{"compound": "rhombohedral CoW", "space_group": "R-3m", "method": "DFT-r2SCAN", "volume [Å³ per atom]": 13.7}
{"compound": "tetragonal Ta5Sb4", "space_group": "I4/m", "method": "DFT-r2SCAN", "volume [Å³ per atom]": 21.1, "experimental value": "volume 20.62 Å³/atom (293 K, diffraction)"}